First-principles data

Task: estimate the r2SCAN+rVV10 result for tetragonal CdK2F2Cl2 (space group No. 123).
Answer: directionally averaged hole effective mass (harmonic mean) 1.151 mₑ

Task: estimate the PBE+U result for MgAgAs-type NiErSb.
Answer: magnetic moment 1.00 μB per atom

Q: What does Stillinger-Weber (force field) give for CdZnS2 (space group P-4m2)?
A: The mean atomic volume is 22.2 A^3/atom.

Task: estimate the revPBE result for Pb2ZrTiO6 (space group P4mm) (remark: doubtful: it includes the strain energy of another functional's geometry).
Answer: energy relative to the Pmm2 phase -6.88 meV per atom

Q: What does PET-MAD-S 1.6 (machine-learned potential) give for rhombohedral Na2HCl (space group No. 166) (ε_biax = +2% in the (0001) plane)?
A: The E_strained − E_unstrained is 2.354 meV per atom and the half-trace of the in-plane stress tensor (compression negative) is 0.987 GPa.

Q: What does MACE-MPA-0 (machine-learned potential) give for AuBr (space group I41/amd)?
A: The mean atomic volume is 32.1 A^3/atom.
Experimentally, it has a volume of 27.85 Å³/atom (diffraction).

Q: What does DFT (PBEsol) give for Pb4Cd4S7Se (space group Cm)?
A: The smallest first-neighbour distance of lead is 2.796 angstrom and the longest Pb–neighbour distance in the first coordination sphere is 3.224 angstrom.

Task: estimate the DFT-LDA result for monoclinic Li2C3 (space group No. 12).
Answer: density of states within about 0.2 eV of the Fermi energy 0.156 states/eV per atom

Q: What does revTPSS give for Ba2ZrPbO6 (space group Fm-3m) (remark: doubtful)?
A: The directionally averaged hole effective mass (harmonic mean) is 1.214 mₑ.

Task: estimate the DFT (r2SCAN) result for BeSc2P2Te (space group P-6m2) (remark: doubtful: the cell is unstable against strain in DFT).
Answer: elastic stiffness coefficient c11 92.94 GPa, elastic stiffness coefficient c12 40.74 GPa, elastic stiffness coefficient c13 46.15 GPa, elastic stiffness coefficient c33 140.2 GPa and elastic stiffness coefficient c44 -10.64 GPa

Q: What does r2SCAN+D3(BJ) give for antifluorite Rb2Se?
A: The Poisson's ratio from the Hill-averaged bulk and shear moduli is 0.323, the vL (polycrystal) is 2.768 km/s, the shear sound speed (polycrystalline) is 1.415 km/s and the θD from the mean sound velocity is 135.4 K.

Q: What does PET-OMat-S (machine-learned potential) give for hexagonal Nb2TaCr3C6 (space group No. 174)?
A: The E_form is 0.13 eV atom⁻¹.